Mo6K3Te6F [#187] / r²SCAN+rVV10 / ΔE_f: -0.8 eV/atom
Cs3Sb (tricesium antimonide) [#194] / HSE / calculated minimum direct band gap: 0.84 eV [lab value: Cs3Sb (alloy, Fd-3m): band gap = 1.6 eV (300 K)]